| crystal | symmetry | functional | volume [Å³ per atom] | experimental value |
|---|---|---|---|---|
| SrCo2Ge2 | I4/mmm | DFT-PBE | 18 | - |
| CsBr2F | P-6m2 | DFT-r2SCAN | 40 | - |
| Ag2SbTeO7 | Imma | DFT-r2SCAN | 13 | - |
| NaSrAlTeO6 | #216 | DFT-r2SCAN | 11 | - |
| BaZrPt2 | Pmmn | r2SCAN+rVV10 | 24 | - |
| ScAg4 | I4/m | r2SCAN+rVV10 | 17 | volume 17.58 Å³/atom (diffraction) |
| Zr3Ga9H | P-3m1 | DFT-r2SCAN | 16 | - |
| HoZrN2 | R-3m | DFT-r2SCAN | 13 | - |
| NbSBr | #160 | DFT-r2SCAN | 23 | - |
| CsPt4Ga4 | #87 | r2SCAN+rVV10 | 20 | - |
| Be2PoTe | P3m1 | r2SCAN+rVV10 | 24 | - |
| hexagonal La2O2S | - | DFT-r2SCAN | 20 | volume 19.70 Å³/atom (diffraction) |
| GaZrSe | #129 | r2SCAN+rVV10 | 19 | - |
| RaTe | Pm-3m | r2SCAN+rVV10 | 40 | - |
| Sr3CaZrO6 | #167 | DFT-r2SCAN | 15 | - |
| Na2Mg2Hf6Tc5 | #139 | r2SCAN+rVV10 | 20 | - |
| SrAcI5 | #10 | r2SCAN+rVV10 | 47 | - |
| BaYS2 | #194 | DFT-r2SCAN | 26 | - |
| spinel CdRh2O4 | - | DFT-r2SCAN | 12 | - |
| NiRhGa3 | P3m1 | DFT-PBE | 15 | - |
| La2GeI2 | R-3m | r2SCAN+rVV10 | 38 | volume 37.51 Å³/atom (diffraction) |
| TaPtSn | #216 | DFT-r2SCAN | 20 | - |
| rhombohedral NiSe | - | DFT-r2SCAN | 16 | NiSe (P63/mmc): volume 15.51 Å³/atom (diffraction) |
| PdGe2Te2Se2 | #166 | DFT-r2SCAN | 25 | - |